Calculated properties

Ba₂LaAs₂Cl in P-3m1 / HSE06 / maximum phonon frequency ω_max at Γ (HSE06, no NAC) 176 cm^-1 / HSE06 I_IR of the most intense line 1140 km/mol per formula unit / summed intensity of all IR-active modes per unit volume with the HSE06 hybrid functional 9.16 km/mol per Å³ / HSE06 IR intensity ratio I_max/ΣI 61 % / frequency ω of the mode with the highest IR intensity at the HSE06 level 120 cm^-1
AgHg₂AlTe₄ in I-42m / HSE06 / maximum phonon frequency ω_max at Γ (HSE06, no NAC) 300 cm^-1 / HSE06 I_IR of the most intense line 505 km/mol per formula unit / summed intensity of all IR-active modes per unit volume with the HSE06 hybrid functional 5.57 km/mol per Å³ / HSE06 IR intensity ratio I_max/ΣI 34 % / frequency ω of the mode with the highest IR intensity at the HSE06 level 300 cm^-1
Ca₂HfO₄ in Pbam / HSE06 / maximum phonon frequency ω_max at Γ (HSE06, no NAC) 670 cm^-1 / HSE06 I_IR of the most intense line 1833 km/mol per formula unit / summed intensity of all IR-active modes per unit volume with the HSE06 hybrid functional 60.08 km/mol per Å³ / HSE06 IR intensity ratio I_max/ΣI 33 % / frequency ω of the mode with the highest IR intensity at the HSE06 level 291 cm^-1
CuBe4O5 in P42/mmc / HSE06 / maximum phonon frequency ω_max at Γ (HSE06, no NAC) 1073 cm^-1
CuNi3O4 in C2/m / HSE06 / maximum phonon frequency ω_max at Γ (HSE06, no NAC) 593 cm^-1 / HSE06 I_IR of the most intense line 1512 km/mol per formula unit / summed intensity of all IR-active modes per unit volume with the HSE06 hybrid functional 59.48 km/mol per Å³ / HSE06 IR intensity ratio I_max/ΣI 34 % / frequency ω of the mode with the highest IR intensity at the HSE06 level 413 cm^-1
AgHgCdInS4 in I-4 / HSE06 / maximum phonon frequency ω_max at Γ (HSE06, no NAC) 317 cm^-1 / HSE06 I_IR of the most intense line 988 km/mol per formula unit / summed intensity of all IR-active modes per unit volume with the HSE06 hybrid functional 11.93 km/mol per Å³ / HSE06 IR intensity ratio I_max/ΣI 41 % / frequency ω of the mode with the highest IR intensity at the HSE06 level 218 cm^-1
NaCoPtO4 in Pnma / HSE06 / maximum phonon frequency ω_max at Γ (HSE06, no NAC) 740 cm^-1 / HSE06 I_IR of the most intense line 752 km/mol per formula unit / summed intensity of all IR-active modes per unit volume with the HSE06 hybrid functional 43.27 km/mol per Å³ / HSE06 IR intensity ratio I_max/ΣI 25 % / frequency ω of the mode with the highest IR intensity at the HSE06 level 632 cm^-1
CsPrGaPS₂ in Cmcm / HSE06 / maximum phonon frequency ω_max at Γ (HSE06, no NAC) 323 cm^-1 / HSE06 I_IR of the most intense line 642 km/mol per formula unit / summed intensity of all IR-active modes per unit volume with the HSE06 hybrid functional 12.53 km/mol per Å³ / HSE06 IR intensity ratio I_max/ΣI 28 % / frequency ω of the mode with the highest IR intensity at the HSE06 level 193 cm^-1
CdI2-type SiS₂ in P-3m1 / HSE06+D3 / maximum phonon frequency ω_max at Γ (HSE06, no NAC) 600 cm^-1 / HSE06 IR intensity ratio I_max/ΣI 94 % / HSE06 I_IR of the most intense line 1791 km/mol per formula unit / summed intensity of all IR-active modes per unit volume with the HSE06 hybrid functional 36.97 km/mol per Å³ / frequency ω of the mode with the highest IR intensity at the HSE06 level 381 cm^-1 [experiment: SiS2 (bulk chain structure of edge-sharing tetrahedra, Ibam): highest zone-centre phonon 630 cm⁻¹ (Raman)]
K₂Mn₂VO₄(AsO₄) in R3 / HSE06 / maximum phonon frequency ω_max at Γ (HSE06, no NAC) 946 cm^-1 / HSE06 I_IR of the most intense line 3559 km/mol per formula unit / summed intensity of all IR-active modes per unit volume with the HSE06 hybrid functional 36.01 km/mol per Å³ / HSE06 IR intensity ratio I_max/ΣI 44 % / frequency ω of the mode with the highest IR intensity at the HSE06 level 737 cm^-1
wurtzite LaN in P63mc / HSE06 / maximum phonon frequency ω_max at Γ (HSE06, no NAC) 412 cm^-1 / Raman scattering efficiency of the strongest peak above 50 cm⁻¹ (HSE06) 2132.1 10⁻⁹ per cm and steradian / HSE06 Raman efficiency summed over all non-longitudinal modes above 50 cm⁻¹ 2773.6 10⁻⁹ per cm and steradian / integrated intensity of the strongest Raman mode normalized to the total spectral area, calculated with HSE06 77 % / frequency of the highest-intensity Raman-active mode at the HSE06 level 333 cm^-1
marcasite FeS₂ in Pnnm / HSE06 / maximum phonon frequency ω_max at Γ (HSE06, no NAC) 499 cm^-1 / HSE06 I_IR of the most intense line 131 km/mol per formula unit / summed intensity of all IR-active modes per unit volume with the HSE06 hybrid functional 8.00 km/mol per Å³ / HSE06 IR intensity ratio I_max/ΣI 40 % / frequency ω of the mode with the highest IR intensity at the HSE06 level 433 cm^-1 [experiment: highest zone-centre phonon 455 cm⁻¹ (Raman scattering)]
BaLa₂O₄ in Fd-3m / HSE06 / maximum phonon frequency ω_max at Γ (HSE06, no NAC) 495 cm^-1 / HSE06 I_IR of the most intense line 2072 km/mol per formula unit / summed intensity of all IR-active modes per unit volume with the HSE06 hybrid functional 39.64 km/mol per Å³ / HSE06 IR intensity ratio I_max/ΣI 36 %
AgZn₂InSe₄ in I-4 / HSE06 / maximum phonon frequency ω_max at Γ (HSE06, no NAC) 212 cm^-1 / HSE06 I_IR of the most intense line 505 km/mol per formula unit / summed intensity of all IR-active modes per unit volume with the HSE06 hybrid functional 6.54 km/mol per Å³ / HSE06 IR intensity ratio I_max/ΣI 38 % / frequency ω of the mode with the highest IR intensity at the HSE06 level 198 cm^-1
Cu₃VO₄ in Pmn2₁ / HSE06 / maximum phonon frequency ω_max at Γ (HSE06, no NAC) 825 cm^-1 / HSE06 I_IR of the most intense line 1364 km/mol per formula unit / summed intensity of all IR-active modes per unit volume with the HSE06 hybrid functional 54.02 km/mol per Å³ / HSE06 IR intensity ratio I_max/ΣI 27 % / frequency ω of the mode with the highest IR intensity at the HSE06 level 712 cm^-1
cubic RbNiF₃ / HSE06 / maximum phonon frequency ω_max at Γ (HSE06, no NAC) 362 cm^-1 / HSE06 I_IR of the most intense line 543 km/mol per formula unit / summed intensity of all IR-active modes per unit volume with the HSE06 hybrid functional 14.98 km/mol per Å³ / HSE06 IR intensity ratio I_max/ΣI 53 % / frequency ω of the mode with the highest IR intensity at the HSE06 level 247 cm^-1
AlSbTe in Pnma / HSE06+D3 (remark: relaxed again to a c axis 7% shorter than its try's) / maximum phonon frequency ω_max at Γ (HSE06, no NAC) 396 cm^-1 / HSE06 IR intensity ratio I_max/ΣI 40 % / HSE06 I_IR of the most intense line 290 km/mol per formula unit / summed intensity of all IR-active modes per unit volume with the HSE06 hybrid functional 8.47 km/mol per Å³
NiAs₂O₆ in P-31m / HSE06 / maximum phonon frequency ω_max at Γ (HSE06, no NAC) 769 cm^-1 / HSE06 I_IR of the most intense line 2809 km/mol per formula unit / summed intensity of all IR-active modes per unit volume with the HSE06 hybrid functional 69.88 km/mol per Å³ / HSE06 IR intensity ratio I_max/ΣI 46 % / frequency ω of the mode with the highest IR intensity at the HSE06 level 574 cm^-1
bixbyite In2O3 in Ia-3 / HSE06 / maximum phonon frequency ω_max at Γ (HSE06, no NAC) 627 cm^-1 / HSE06 I_IR of the most intense line 1463 km/mol per formula unit / summed intensity of all IR-active modes per unit volume with the HSE06 hybrid functional 49.55 km/mol per Å³ / HSE06 IR intensity ratio I_max/ΣI 45 % / frequency ω of the mode with the highest IR intensity at the HSE06 level 357 cm^-1 [experiment: highest zone-centre phonon 636 cm⁻¹ (at 10 K, by Raman spectroscopy, on a single crystal)]
CaAl₂O₄ in P2₁/c / HSE06 / maximum phonon frequency ω_max at Γ (HSE06, no NAC) 896 cm^-1 / Raman scattering efficiency of the strongest peak above 50 cm⁻¹ (HSE06) 26.4 10⁻⁹ per cm and steradian / HSE06 Raman efficiency summed over all non-longitudinal modes above 50 cm⁻¹ 71.9 10⁻⁹ per cm and steradian / integrated intensity of the strongest Raman mode normalized to the total spectral area, calculated with HSE06 37 % / frequency of the highest-intensity Raman-active mode at the HSE06 level 520 cm^-1
Na₃BSe₃ in P2₁/c / HSE06 / maximum phonon frequency ω_max at Γ (HSE06, no NAC) 738 cm^-1 / HSE06 I_IR of the most intense line 505 km/mol per formula unit / summed intensity of all IR-active modes per unit volume with the HSE06 hybrid functional 11.51 km/mol per Å³ / HSE06 IR intensity ratio I_max/ΣI 27 % / frequency ω of the mode with the highest IR intensity at the HSE06 level 721 cm^-1
Cu2Ti2O5 in C2/m / HSE06 / maximum phonon frequency ω_max at Γ (HSE06, no NAC) 818 cm^-1 / HSE06 I_IR of the most intense line 2829 km/mol per formula unit / summed intensity of all IR-active modes per unit volume with the HSE06 hybrid functional 117.07 km/mol per Å³ / HSE06 IR intensity ratio I_max/ΣI 23 % / frequency ω of the mode with the highest IR intensity at the HSE06 level 218 cm^-1
Ba₃Fe₃TaSi₂O₁₄ in P321 / HSE06 / maximum phonon frequency ω_max at Γ (HSE06, no NAC) 995 cm^-1 / HSE06 I_IR of the most intense line 4353 km/mol per formula unit / summed intensity of all IR-active modes per unit volume with the HSE06 hybrid functional 61.98 km/mol per Å³ / HSE06 IR intensity ratio I_max/ΣI 21 % / frequency ω of the mode with the highest IR intensity at the HSE06 level 536 cm^-1
BaCeO₃ in R-3 / HSE06 / maximum phonon frequency ω_max at Γ (HSE06, no NAC) 581 cm^-1 / HSE06 I_IR of the most intense line 2381 km/mol per formula unit / summed intensity of all IR-active modes per unit volume with the HSE06 hybrid functional 53.32 km/mol per Å³ / HSE06 IR intensity ratio I_max/ΣI 49 % / frequency ω of the mode with the highest IR intensity at the HSE06 level 224 cm^-1
K₂ZrO₃ in P6₃/mcm / HSE06+D3 / maximum phonon frequency ω_max at Γ (HSE06, no NAC) 627 cm^-1 / HSE06 IR intensity ratio I_max/ΣI 72 % / HSE06 I_IR of the most intense line 3048 km/mol per formula unit / summed intensity of all IR-active modes per unit volume with the HSE06 hybrid functional 48.24 km/mol per Å³ / frequency ω of the mode with the highest IR intensity at the HSE06 level 313 cm^-1
Cu2ZnNiO4 in P2/c / HSE06 / maximum phonon frequency ω_max at Γ (HSE06, no NAC) 605 cm^-1 / HSE06 I_IR of the most intense line 1603 km/mol per formula unit / summed intensity of all IR-active modes per unit volume with the HSE06 hybrid functional 56.01 km/mol per Å³ / HSE06 IR intensity ratio I_max/ΣI 37 % / frequency ω of the mode with the highest IR intensity at the HSE06 level 437 cm^-1
Na2CuVO4 in Pmn21 / HSE06 / maximum phonon frequency ω_max at Γ (HSE06, no NAC) 866 cm^-1 / HSE06 I_IR of the most intense line 1491 km/mol per formula unit / summed intensity of all IR-active modes per unit volume with the HSE06 hybrid functional 37.39 km/mol per Å³ / HSE06 IR intensity ratio I_max/ΣI 37 % / frequency ω of the mode with the highest IR intensity at the HSE06 level 747 cm^-1
CsPrMgS₃ in Cmcm / HSE06 / maximum phonon frequency ω_max at Γ (HSE06, no NAC) 407 cm^-1 / HSE06 I_IR of the most intense line 447 km/mol per formula unit / summed intensity of all IR-active modes per unit volume with the HSE06 hybrid functional 11.61 km/mol per Å³ / HSE06 IR intensity ratio I_max/ΣI 21 % / frequency ω of the mode with the highest IR intensity at the HSE06 level 183 cm^-1
MgNiO₂ in R-3m / HSE06 / maximum phonon frequency ω_max at Γ (HSE06, no NAC) 573 cm^-1 / HSE06 I_IR of the most intense line 1516 km/mol per formula unit / summed intensity of all IR-active modes per unit volume with the HSE06 hybrid functional 63.49 km/mol per Å³ / HSE06 IR intensity ratio I_max/ΣI 65 % / frequency ω of the mode with the highest IR intensity at the HSE06 level 399 cm^-1
marcasite-type RuTe₂ / HSE06 / maximum phonon frequency ω_max at Γ (HSE06, no NAC) 253 cm^-1 / HSE06 I_IR of the most intense line 289 km/mol per formula unit / summed intensity of all IR-active modes per unit volume with the HSE06 hybrid functional 13.10 km/mol per Å³ / HSE06 IR intensity ratio I_max/ΣI 33 % / frequency ω of the mode with the highest IR intensity at the HSE06 level 253 cm^-1 [experiment: RuTe2 (Pa-3): highest zone-centre phonon 247 cm⁻¹ (single crystal, 80 K, far-infrared reflectance peak)]
Na₂CoF₄ in Pbam / HSE06 / maximum phonon frequency ω_max at Γ (HSE06, no NAC) 451 cm^-1 / HSE06 I_IR of the most intense line 275 km/mol per formula unit / summed intensity of all IR-active modes per unit volume with the HSE06 hybrid functional 13.88 km/mol per Å³ / HSE06 IR intensity ratio I_max/ΣI 23 % / frequency ω of the mode with the highest IR intensity at the HSE06 level 267 cm^-1
LiGe₂Br₅ in Imm2 / HSE06+D3 / maximum phonon frequency ω_max at Γ (HSE06, no NAC) 271 cm^-1 / Raman scattering efficiency of the strongest peak in the 150–450 cm⁻¹ range (HSE06) 2726.8 10⁻⁹ per cm and steradian / Raman area ratio A_peak/A_total (strongest peak within 150–450 cm⁻¹ over full spectrum, HSE06) 36 % / HSE06 Raman efficiency summed over all non-longitudinal modes between 150 and 450 cm⁻¹ 4464.2 10⁻⁹ per cm and steradian / dominant Raman peak position (HSE06, 150–450 cm⁻¹ window) 161 cm^-1